DFT results

At the HSEsol level, a two-dimensional crystal of ZrS2 shows a computed lowest direct bandgap of 2.558 eV.

According to PBEsol, Na2CoPbO4 (space group C2/m) has a formation enthalpy of -1.23 eV per atom.

According to LDA, WMo5 (space group P4/mmm) (-2.4% uniaxial strain along [001]) has a volume per atom of 15.0 Å³ per atom.

At the MACE-MPA-0 (machine-learned potential) level, LaIn2Sn (space group P4/mmm) shows a formation enthalpy of -0.55 eV per atom.

At the PBE+U level, Ba2CaTeO6 (space group I4/m) shows an ε∞ (isotropic average) of 3.966, a mean long-wavelength refractive index of 1.992 and a linear birefringence (e-ray index minus o-ray index) of 0.008.

At the RPBE level, ScF3 (space group P-3m1) shows a volume per atom of 12.7 Å³ per atom. Experiment gives ScF3 (Pm-3m) a volume of 16.15 Å³/atom (300 K, diffraction).

According to SCAN, MnFePt2 (space group P4/mmm) (on the lattice of MnFeNi2) has a magnetic moment per atom of 1.84 μB per atom.

According to optB88-vdW, ZrCo6Ge3Si3 (space group P-6m2) (at 3 GPa) has a mean density of states in a window of roughly ±0.4 eV centred on EF of 0.645 states/eV per atom.

According to PBE0, In6P3As2Sb (space group P3m1) has a computed lowest direct bandgap of 0.629 eV.

At the PBEsol level, Ni2CuAl2 (space group I4/mmm) shows a ħω_p (directional average) of 5.835 eV, an in-plane Drude plasma frequency of 6.073 eV, an intraband plasma energy for polarisation parallel to the c axis of 5.329 eV, a ρ × λ (directional average) of 9.186 10⁻¹⁶ Ω m², a resistivity–mean free path product in the basal plane of 8.330 10⁻¹⁶ Ω m² and a ρλ along the c-axis of 11.56 10⁻¹⁶ Ω m².

At the PBE level, Li3As (space group Fm-3m) shows a bulk modulus K of 39 GPa.

According to PBEsol, Si4GeC3 (space group P-43m) (+3% biaxial strain in the (001) plane, other dimensions held) (remark: doubtful) has a mean density of states in a window of roughly ±0.2 eV centred on EF of 0.110 states/eV per atom.

At the PBE level, PrTiO3 (space group R-3c) (-1% biaxial strain in the (0001) plane) shows a mean density of states in a window of roughly ±0.2 eV centred on EF of 1.122 states/eV per atom, a spin polarization ratio near the Fermi energy of 72.76 %, a maximum site-projected spin moment of 2.181 μ_B, an energy difference ΔE with respect to the unstrained lattice of 2.490 meV atom⁻¹ and a mean in-plane normal stress in the tension-positive convention of -3.165 GPa. In experiments on unstrained PrTiO3 (phase not stated), the ordered moment is 1.35 μB (for Pr, 7 K, neutron diffraction).

At the PBE level, TaSbSe5 (space group I4mm) shows a density ρ of 3.524 g cm⁻³, an average nearest-neighbor distance of 2.510 Å, a length of lattice vector a of 6.609 Å, a unit-cell parameter c of 15.05 Å and a ⟨dNN⟩ (Se site, 2-fold coordination) of 2.662 Å.

According to PBE, NbMoGe2Si2 (space group Pm) has a volume per atom of 15.7 Å³ per atom.

At the PBE level, In2Si2O7 (space group C2/m) (+2.25% biaxial strain in the (100) plane, other dimensions held) (remark: doubtful) shows a hole effective mass mh* harmonically averaged over directions of 7.468 mₑ.

According to r²SCAN, Al2TaBiO8 (space group P2) has a ⟨dNN⟩ (Bi site, 6-fold coordination) of 2.111 Å.

According to PBE, HfWO4 (space group P4/mmm) has a formation enthalpy of -2.40 eV per atom.

At the LDA level, TiSiO4 (space group Cmmm) (remark: doubtful) shows a static εr of 64.5. Experiment gives Ti0.5Si0.5O2 (alloy) a static permittivity of 23 (sol-gel film calcined at 600 C, 0.5 kHz to 13 MHz, approximate).

At the HSEsol level, a two-dimensional crystal of CuAlTe2 (+3% uniaxial strain in its plane, at right angles to a shortest lattice vector) shows a CBM depth below vacuum of 3.44 eV.

At the GFN1-xTB (tight binding) level, GeC (space group Imm2) shows a mean density of states in a window of roughly ±0.2 eV centred on EF of 0.237 states/eV per atom.

At the PET-OMat-S+D3(BJ) (machine-learned potential) level, Li3AlN2 (space group I41/amd) shows a formation enthalpy of -0.62 eV per atom. Experimentally, Li3AlN2 (Ia-3) has a formation enthalpy of -568 kJ/mol, or -0.981 eV/atom (298 K, calorimetry).

At the PET-OMat-S (machine-learned potential) level, Ag6InSn (space group P4/mmm) shows a formation enthalpy of -0.03 eV per atom.

According to SevenNet-0 (machine-learned potential), SrCeCuO4 (space group I4mm) has a volume per atom of 13.2 Å³ per atom.